| Compound | Symmetry | Case | Method | Remark | Calculated electronic band gap [eV] | observed |
|---|---|---|---|---|---|---|
| NaH2AsO4·H2O | P21/m | - | HSE06 | - | 6.12 | - |
| sodium hafnium oxide (Na6Hf2O7) | C2/c | - | HSE06 | - | 4.86 | - |
| Cu2InBS4 | I-4 | - | DD-r2SCANH with spin-orbit coupling | - | 2.50 | - |
| intermetallic Mg6AgTl | P-6m2 | - | r²SCAN | - | 0.00 | - |
| Zn3As2O6 | Pbam | - | G0W0 with spin-orbit coupling | - | 5.90 | - |
| beta-magnesium molybdate | C2/m | - | G0W0 with spin-orbit coupling | - | 6.50 | band gap 4.97 eV (single crystal, optical absorption edge) |
| intermetallic Nb3Fe8Pt | R3m | - | r²SCAN | - | 0.00 | - |
| thulium titanium oxide (Tm2TiO5) | Pnma | start: r²SCAN | GW (G₀W₀@r2SCAN) | 4f levels left out | 5.84 | - |
| ThHfZr2C4 | R3m | - | r²SCAN | - | 0.00 | - |
| CdGaSbTe | R3m | - | G0W0 with spin-orbit coupling | - | 0.49 | - |
| strontium manganese oxide (Sr5Mn5O13) | P4/m | - | r²SCAN | - | 0.83 | - |
| CuAlO2 (copper(I) aluminate) | I-42d | - | HSE06 | - | 1.57 | - |